Calculated properties

ErScCuZn [P4/nmm] / PBEsol / density 7.59 g/cc / N(EF) 0.77 per eV per atom
Ni2CuO3 [C2/m] / r²SCAN+U / density 6.70 g/cc / decomposition energy (negative if stable) 31 meV atom⁻¹
dicopper antimonide (Cu2Sb) [Fm-3m] / r²SCAN+rVV10 / density 7.69 g/cc / decomposition energy (negative if stable) 162 meV atom⁻¹ / E_coh 3.51 eV atom⁻¹ / N(EF) 0.35 per eV per atom; vs experiment: Cu2Sb (P4/nmm): density = 8.339 g/cm³
CoF3 [C2/c] / PBE, unrelaxed / average altermagnetic spin-splitting energy at the PBE level 0.041 eV / PBE maximum altermagnetic splitting ΔE_max 0.20 eV / largest PBE site magnetic moment 2.81 Bohr magnetons
ZnKSb [P6_3/mmc] / HSE06 / calculated min. direct gap 1.42 eV
TlAgCdSe2 [Pmc21] / r²SCAN+rVV10 / ΔEf -0.42 eV atom⁻¹
nickel tetrafluoride (NiF4) [Cmce] / r²SCAN+U / ΔEf -1.38 eV atom⁻¹
Mo2KAs2 [I4/mmm] / r2SCAN / magnetic moment 0.00 μB per atom
MnBa4O5 [P-1] / r²SCAN+U / ΔEf -2.66 eV atom⁻¹
AlSc2FeO6 [P-6m2] / r²SCAN+U / volume 10.8 Å3/atom
SnSe [I4mm] / r²SCAN+rVV10 / volume 27.0 Å3/atom; vs experiment: SnSe (Fm-3m): volume = 27.27 Å³/atom (diffraction)
EuCN2 [R-3m] / r²SCAN+rVV10 / max. atomic moment 6.73 Bohr magnetons / spontaneous magnetization 1.25 T / absolute DOS spin polarization at EF 100 % / energy of the lowest non-ferromagnetic order relative to the ferromagnetic state 7 meV per magnetic atom